Task: estimate the DFT-PBE result for FeCr2CSn (space group P4/mmm).
Answer: atomic volume 12.2 Å3/atom

Q: What does PBE+D3(BJ) give for zinc-blende InP (space group F-43m) (+0.8% uniaxial strain along [001])?
A: The atomic volume is 25.6 Å3/atom.
Measurements on unstrained InP (F-43m) find a volume of 25.03 Å³/atom (diffraction).

Q: What does MACE-MPA-0 (machine-learned potential) give for PdPtGeSi (space group Pm) (uniaxially strained by -1.2% along [001])?
A: The atomic volume is 15.7 Å3/atom.

Q: What does GFN1-xTB (tight binding) give for InGa3O6 (space group Cm) (+3% biaxial strain in the (010) plane)?
A: The atomic volume is 12.4 Å3/atom.

Q: What does DFT-r2SCAN give for PbSi5Ge4C2 (space group Cm)?
A: The atomic volume is 18.7 Å3/atom.

Q: What does PET-MAD-S 1.6 (machine-learned potential) give for ordered BiTe0.25Se0.75 (space group R-3m) (ε_biax = +1% in the (0001) plane)?
A: The atomic volume is 29.4 Å3/atom.

Q: What does DFT-PBEsol give for RbCsMg2F6 (space group P4/mmm)?
A: The atomic volume is 13.9 Å3/atom.

Task: estimate the DFT (LDA) result for ordered Sn0.75Ge0.25Se2 (space group P2/m).
Answer: atomic volume 23.9 Å3/atom

Task: estimate the DFT-PBEsol result for KBiO2 (space group R-3m) (under an applied pressure of 7.5 GPa).
Answer: atomic volume 15.8 Å3/atom
Measurements on KBiO2 (C2/c) at ambient pressure find a volume of 18.92 Å³/atom (diffraction).

Q: What does DFT-r2SCAN give for SbNbO4 (space group Cmmm) (at 12 GPa)?
A: The atomic volume is 12.5 Å3/atom.
Experiment gives SbNbO4 (Pna21) at ambient pressure a volume of 13.47 Å³/atom (diffraction).

Q: What does PET-OMAD-S (machine-learned potential) give for yttrium orthotantalate (YTaO4) (space group C2/m) (uniaxially strained by -2% along [100])?
A: The atomic volume is 15.0 Å3/atom.
Measurements on unstrained YTaO4 (P2/c) find a volume of 12.21 Å³/atom (diffraction).

Q: What does SevenNet-l3i5 (machine-learned potential) give for Pb2SbTaO6 (space group Fm-3m)?
A: The atomic volume is 15.3 Å3/atom.

Q: What does DFT (LDA) give for Cu2SeI2 (space group Pmmm)?
A: The atomic volume is 29.0 Å3/atom.

Task: estimate the DFT-PBEsol result for ordered TiSi0.5Ge0.5 (space group P-6m2) (ε_biax = -0.8% in the (0001) plane).
Answer: atomic volume 16.8 Å3/atom

Task: estimate the optB88-vdW result for ordered W0.25Mo0.75Se2 (space group Pmm2) (ε_biax = -0.75% in the (010) plane).
Answer: atomic volume 21.2 Å3/atom

Task: estimate the DFT (LDA) result for TiAg (space group Pm-3m).
Answer: atomic volume 16.4 Å3/atom
Experiment gives TiAg (P4/mmm) a volume of 17.17 Å³/atom (diffraction).

Q: What does PBE+D3(BJ) give for WHfS3Te (space group P-6m2)?
A: The atomic volume is 20.3 Å3/atom.

Task: estimate the PET-OMat-S (machine-learned potential) result for ZrOs (space group Pm-3m).
Answer: atomic volume 17.7 Å3/atom
Measurements on ZrOs (Pm-3m) find a volume of 17.37 Å³/atom (diffraction).

Task: estimate the PET-OMat-S (machine-learned potential) result for CoCuGa2 (space group Pmn2_1).
Answer: atomic volume 13.1 Å3/atom

Task: estimate the DFT-r2SCAN result for P2Se5 (space group Fdd2).
Answer: atomic volume 30.4 Å3/atom
In the lab, P2Se5 (P21/c) shows a volume of 26.97 Å³/atom (295 K, diffraction).

Q: What does r2SCAN+D3(BJ) give for WMoS2Se2 (space group Pm)?
A: The atomic volume is 19.1 Å3/atom.

Q: What does DFT-PBE give for Li2ScTaS4 (space group P2/m)?
A: The atomic volume is 16.9 Å3/atom.

Q: What does DFT-PBE give for CuSnAl (space group Fmmm)?
A: The atomic volume is 18.2 Å3/atom.

Q: What does DFT-PBEsol give for FeRu (space group R-3m) (remark: not the ground state)?
A: The atomic volume is 12.2 Å3/atom.

Q: What does SevenNet-l3i5 (machine-learned potential) give for cubic SbK3?
A: The atomic volume is 39.5 Å3/atom.
In the lab, SbK3 (Fm-3m) shows a volume of 38.29 Å³/atom (diffraction).

Task: estimate the DFT-PBE result for CaTaO3 (space group I4/mcm).
Answer: atomic volume 12.7 Å3/atom

Task: estimate the GFN1-xTB (tight binding) result for β-Si3N4 (space group P63/m) (at 6 GPa).
Answer: atomic volume 11.0 Å3/atom
Experimentally, Si3N4 (P63/m) at ambient pressure has a volume of 10.39 Å³/atom (150 K, diffraction).

Q: What does PET-OMat-S (machine-learned potential) give for MoNbAl6 (space group C2/m)?
A: The atomic volume is 15.6 Å3/atom.

Task: estimate the PET-OMat-S (machine-learned potential) result for SnBi2Te4 (space group I-4m2).
Answer: atomic volume 36.1 Å3/atom

Q: What does DFT-PBEsol give for anatase-type zirconium(IV) oxide (uniaxially strained by -1.5% along [001])?
A: The atomic volume is 14.1 Å3/atom.
In the lab, unstrained ZrO2 (P21/c) shows a volume of 11.74 Å³/atom (diffraction).

Q: What does DFT-PBEsol give for Co2Al5 (space group P6_3/mmc) (ε_biax = +2.4% in the (0001) plane)?
A: The atomic volume is 14.0 Å3/atom.
Measurements on unstrained Co2Al5 (P63/mmc) find a volume of 13.67 Å³/atom (diffraction).

Task: estimate the rev-vdW-DF2 result for VSn2S6 (space group P-3m1).
Answer: atomic volume 21.1 Å3/atom